DFT results

PBEsol predicts that NbTaO5 (C2/m) (pressurized to 3 GPa) has a longest O–neighbour distance in the first coordination sphere of 2.156 Å and a volume strain εV of -1.336 %.
HSE06@PBE predicts that In5Y3N8 (Cmm2) (-2.4% (001) biaxial strain) has a calculated Eg^dir of 2.357 eV.
AM05 gives MnHfP (P4/nmm) a net magnetization of 0.6 μB per atom. Experimentally, MnHfP (orthorhombic TiNiSi-type, Pnma) has a saturation moment per atom of 0.6667 μB (2 K, magnetometry).
PBEsol predicts that Sr2TiBiO6 (P4/mmm) (remark: doubtful) has a mean density of states in a window of roughly ±0.2 eV centred on EF of 0.064 states/eV per atom.
RPBE gives TaNbC (P3m1) (remark: doubtful: the k-mesh, or the interpolation on it, may be too coarse) a mean density of states in a window of roughly ±0.2 eV centred on EF of 0.271 states/eV per atom.
r2SCAN predicts that TiSn2PtSe8 (C2/m) has a mass density of 6.068 g/cc, an avg. NN distance rNN of 2.564 Å, an a-axis lattice constant of 12.90 Å, a b of 7.736 Å, a lattice parameter c of 7.361 Å and a ∠(a, c) of the conventional cell of 124.1 deg.
PBEsol gives HfTi2O5 (Cm) (+2.4% (001) biaxial strain) an a-axis lattice constant of 10.04 Å, a b of 4.048 Å, a lattice parameter c of 9.373 Å, a mass density of 6.179 g/cc, an avg. NN distance rNN of 1.996 Å and a minimum distance from O to its nearest neighbors of 1.874 Å.
rVV10 gives WTe2 (R3m) a volume per atom of 27 Å3/atom.
PBE gives ZnHgSSe (R3m) a volume per atom of 25 Å3/atom.
SevenNet-0 (machine-learned potential) gives ordered Ta0.5Nb0.5Co3 (P-6m2) (+1.2% uniaxial deformation along [1-100]) an energy relative to the unstrained structure of 0.666 meV atom⁻¹ and a tension-positive uniaxial stress of 1.491 GPa.
r2SCAN predicts that InNaCs2Cl6 (P4/mmm) (pressurized to 8 GPa) has a calculated Eg^dir of 3.384 eV. Experiment gives InNaCs2Cl6 (Fm-3m) at ambient pressure an optical gap of 4.9 eV (powder, UV-vis absorption).
PET-OMat-S (machine-learned potential) gives Sb3B5N8 (Pmm2) (remark: doubtful: it includes the strain energy of another functional's geometry) an E_f of 0.1 eV per atom.
PET-OMat-S (machine-learned potential) predicts that NiRu2Si6 (P-3m1) has a volume per atom of 15 Å3/atom.
PBEsol predicts that PdNdCd (P-62m) has an E_f of -0.6 eV per atom.
HSE06@PBE gives a 2D form of MoWSe3Te (uniaxial strain εyy = +0.75%, y in-plane and ⊥ shortest lattice vector) (remark: doubtful) a conduction band minimum below the vacuum level of 3.6 eV.
HSE06@PBE predicts that GaInSSe (R3m) (-1.6% (0001) biaxial strain) has a calculated bandgap energy of 1.8 eV.